Calculated properties

LDA predicts that a film, in (10-10) orientation, of ZrN (zirconium nitride) (≈8 Å thick, N → P substitution at the outermost N sites) has a calculated band-gap energy of 0.00 eV. PBEsol predicts that a free-standing 2D crystal of Zr₂Sn₂SeS₇ has a calculated band-gap energy of 0.24 eV. HSE06@PBE predicts that wurtzite cadmium sulfide(11-20) surface in P6₃mc (6.3 Å slab) has a calculated band-gap energy of 2.86 eV. When bulk CdS (wurtzite, P63mc) is measured, the band gap is 2.42 eV (at Γ). revTPSS gives a free-standing 2D crystal of BiSc₃Se₂Te₂S₂ a calculated band-gap energy of 0.87 eV. HSEsol predicts that chalcopyrite silver indium selenide(1 1 0) surface (6.6 Å slab) has a calculated band-gap energy of 2.21 eV. Measurements on bulk AgInSe2 (chalcopyrite, I-42d) find a band gap of 1.24 eV (direct). PBEsol gives V₂STe₂(11-20) surface in P-6m2 (7.5 Å slab) a calculated band-gap energy of 0.00 eV. PBEsol predicts that Mn₃Ge(1 1 1) surface in Pm-3m (10.4 Å slab) has a calculated band-gap energy of 0.00 eV. Experimentally, bulk Mn3Ge (phase not stated) has a band gap of 0 eV (a metal, no gap). r²SCAN+rVV10 gives a free-standing 2D crystal of ZnWO₄ (zinc tungstate) in C2/c (number of layers: 3) a calculated band-gap energy of 3.60 eV. HSE06@PBE predicts that β-indium monoselenide has a calculated band-gap energy of 1.02 eV. Experimentally, it has a band gap of 1.34 eV (as the energy of the lowest free exciton, at 17 K, by optical absorption, on a single crystal). r²SCAN gives D022-TiGa₃(1 0 0) surface (5.6 Å slab) a calculated band-gap energy of 0.00 eV. In experiments on bulk TiGa3 (tetragonal, I4/mmm), the band gap is 0 eV (a metal, no gap). PBE0@PBE gives Ba₂SrZrSn₂O₉ in P3m1 a calculated band-gap energy of 4.89 eV. revPBE gives AuAgI₂(11-20) surface in R3m (6.8 Å slab) (remark: doubtful: the cells may differ in a second way, such as a distortion that only some of them made, so their differences needn't come from the stated change) a calculated band-gap energy of 1.90 eV. PBEsol gives MgAg₂(0 0 1) surface in Cmcm (7.1 Å slab) a calculated band-gap energy of 0.00 eV. PBE gives the (10-10) surface of TaN in P63/mmc (10.2 Å film) a calculated band-gap energy of 0.00 eV. Experimentally, bulk TaN (ε, hexagonal, P-62m) has a band gap of 0 eV (a metal, no gap). PBEsol gives HfZrTi₂O₈ in Amm2 a calculated band-gap energy of 2.37 eV. r²SCAN+rVV10 gives NiNbO₄(0 0 1) surface in P2/c (9.9 Å slab) a calculated band-gap energy of 0.58 eV. HSE06@PBE predicts that alumotantite (aluminum tantalate) has a calculated band-gap energy of 5.30 eV. LDA gives the (001) surface of FeTi2S4 in C2/m (10.0 Å film) (remark: doubtful) a calculated band-gap energy of 0.00 eV. rev-vdW-DF2 predicts that ZrMoN₂(11-20) surface in P-6m2 (4.5 Å slab) has a calculated band-gap energy of 0.00 eV. PBEsol gives the (10-10) surface of hexagonal diamond Si in P63/mmc (13.3 Å film, hydrogen-capped) a calculated band-gap energy of 0.57 eV. In experiments on bulk Si (4-layer polytype, P63/mmc), the band gap is 1.2 eV (optical transmission). HSE06@PBE predicts that LiBeAs in P4/nmm has a calculated band-gap energy of 1.67 eV. SCAN gives TaNb2N3 in Amm2 a calculated band-gap energy of 0.00 eV. LDA gives AgCuIn₄ in I422 a calculated band-gap energy of 0.00 eV. RPBE+D3 gives alpha-gallium oxide(0001) surface in R-3c (9.0 Å slab) a calculated band-gap energy of 2.94 eV. In the lab, bulk Ga2O3 (α, corundum, R-3c) shows a band gap of 5.1 eV. HSE06 predicts that a free-standing 2D crystal of CdZnP₂S₆ in C2 (1-layer slab) has a calculated band-gap energy of 3.36 eV. HSE06@PBE predicts that Al₂GaP₃ in Cmc2₁ has a calculated band-gap energy of 2.43 eV. r²SCAN+D3(BJ) predicts that a free-standing 2D crystal of B₄N₃P in R-3m (number of layers: 5) has a calculated band-gap energy of 3.02 eV. PBE predicts that HfNi2Si2 in I4/mmm has a calculated band-gap energy of 0.00 eV. HSE06@PBE predicts that rock-salt strontium selenide in Fm-3m has a calculated band-gap energy of 3.09 eV. In the lab, SrSe (Fm-3m) shows a band gap of 3.81 eV (NaCl structure, 2 K, indirect, X-Gamma). HSE03 gives the (11-20) surface of GeSi2 in P3m1 (3.9 Å film, hydrogen-capped) a calculated band-gap energy of 2.68 eV. vdW-DF-cx gives a free-standing 2D crystal of HfSnS₄ in C2/m (number of layers: 2) (remark: doubtful: the gap is so narrow that the bands may be crossed or inverted) a calculated band-gap energy of 0.12 eV. optB88-vdW predicts that PtPdSi(1 0 0) surface in C2/m (13.1 Å slab) has a calculated band-gap energy of 0.00 eV.